DFT results

Cs2PtHg (P-3m1) by r²SCAN -> density ρ 6.71 g/cm^3, cohesive energy per atom 2.13 eV/atom, electronic density of states at the Fermi level N(E_F) 0.347 per eV per atom
orthorhombic barium tetraborate (Pnma) by r²SCAN -> magnetic moment per atom 0.00 Bohr magnetons per atom
rhombohedral Mn6As2Se3 (R3m) by r2SCAN+rVV10 -> formation enthalpy -0.64 eV/atom
Li3TeI (R3m) by GGA-PBE -> formation enthalpy -1.10 eV/atom
cubic La4Ir3 (I-43d) by GGA-PBE -> formation enthalpy -0.67 eV/atom
double perovskite barium ferromolybdate (Fm-3m) by GGA-PBE -> volume 13.4 Å^3/atom; vs lab value: volume 13.13 Å³/atom (diffraction)
rhombohedral KInSe2 (R-3m), start: r²SCAN by GW (G0W0 from r2SCAN) -> computed energy gap 2.36 eV; vs lab value: KInSe2 (C2/c): optical gap 2.71 eV (at an unstated temperature, from a Tauc plot of absorption, on a film)
hexagonal Cs2KZn3As3 (P-62m) by r2SCAN+rVV10 -> magnetic moment per atom 0.00 Bohr magnetons per atom
Ag2BaGeS4 (I-42m) by r²SCAN -> density ρ 4.85 g/cm^3, ΔE vs. competing phases -33 meV atom⁻¹, cohesive energy per atom 3.87 eV/atom; vs lab value: density 4.898 g/cm³ (tetragonal, calculated from X-ray cell)
triclinic HfTaNbO7 (P1) by r2SCAN+rVV10 -> density ρ 9.32 g/cm^3, ΔE vs. competing phases 41 meV atom⁻¹, cohesive energy per atom 7.42 eV/atom
monoclinic LiMgAuC4 (C2) by r²SCAN -> computed energy gap 2.70 eV
Ba6La2NiC (P-3m1), no spin by r²SCAN -> density ρ 4.41 g/cm^3, cohesive energy per atom 3.21 eV/atom, electronic density of states at the Fermi level N(E_F) 1.232 per eV per atom